DFT results

Task: estimate the r²SCAN result for Co5NiPt4 (Pmmm).
Answer: shear modulus G 92.9 GPa, Young's modulus of elasticity 245 GPa, transverse contraction ratio 0.32, calculated density 14.6 g cm⁻³, inverse volume compressibility 226 GPa and universal elastic anisotropy index 2.0

Task: estimate the r²SCAN result for Sc3TeS (No. 11).
Answer: shear modulus G 42.9 GPa, Young's modulus of elasticity 109 GPa, transverse contraction ratio 0.27, calculated density 4.61 g cm⁻³, inverse volume compressibility 76.8 GPa and universal elastic anisotropy index 0.56

Q: What does r²SCAN give for hexagonal Y2O3 (No. 164)?
A: The shear modulus G is 52.1 GPa, the Young's modulus of elasticity is 140 GPa, the transverse contraction ratio is 0.35, the calculated density is 5.54 g cm⁻³, the inverse volume compressibility is 147 GPa and the universal elastic anisotropy index is 5.5.
In the lab, Y2O3 (Ia-3) shows a shear modulus of 69.6 GPa (ceramic, 298 K, extrapolated to zero porosity), a Young's modulus of 169 GPa, a Poisson's ratio of 0.299 (polycrystal, 99.7% dense, ultrasonic) and a bulk modulus of 146 GPa (powder, equation of state). In the lab, Y2O3 (cubic, Ia-3) shows a density of 5.03 g/cm³ (theoretical density).

Task: estimate the r²SCAN result for Ti4GeSiN2 (No. 187).
Answer: shear modulus G 108 GPa, Young's modulus of elasticity 272 GPa, transverse contraction ratio 0.26, calculated density 5.32 g cm⁻³, inverse volume compressibility 184 GPa and universal elastic anisotropy index 0.35